Simulation summary

Ni3Al4 [C2/m], -2% [010] uniaxial strain; PBEsol; density of electronic states g(E) within roughly 0.2 eV on either side of the Fermi level 0.479 states/eV per atom; elastic strain energy 1.322 meV atom⁻¹; stress along the uniaxial loading direction (positive for tension) -1.754 GPa
Pt2NiCuAl5 [P3m1]; PW91; density of electronic states g(E) within roughly 0.2 eV on either side of the Fermi level 0.500 states/eV per atom
iron monoboride (FeB) [Pnma], uniaxial strain ∥ [010]: +2.4%, transverse dimensions constant; PBEsol; density of electronic states g(E) within roughly 0.2 eV on either side of the Fermi level 0.831 states/eV per atom; spin polarization near EF -77.96 %; maximum site-projected spin moment 1.165 μ_B; stress along the uniaxial loading direction (positive for tension) 10.06 GPa [experiment: unstrained FeB (Pnma): ordered moment = 1.1 μB (for Fe, 4 K, magnetisation)]
MnBi [P63/mmc], -1.5% biaxial strain in the (11-20) plane; PBE; density of electronic states g(E) within roughly 0.2 eV on either side of the Fermi level 0.473 states/eV per atom; Fermi velocity averaged over the Fermi surface 5.216 10⁵ m/s; spin polarization near EF -4.09 %; maximum site-projected spin moment 3.649 μ_B; elastic strain energy 2.118 meV atom⁻¹; average in-plane stress (tensile positive) -1.092 GPa [experiment: MnBi (P63/mmc): ordered moment = 3.9 μB (for Mn, at 5 K, by neutron diffraction, on a single crystal)]